Benchmark for SrAgSF (P4/nmm)

### Lattice constant c
| source | value | notes |
|---|---|---|
| PBEsol | 8.913 Å | calculated |
| r2SCAN | 9.11 Å | calculated |
| expt. | 9.152 Å | - |

### Lattice constant a
| source | value | notes |
|---|---|---|
| PBEsol | 4.04 Å | calculated |
| r2SCAN | 4.07 Å | calculated |
| expt. | 4.059 Å | - |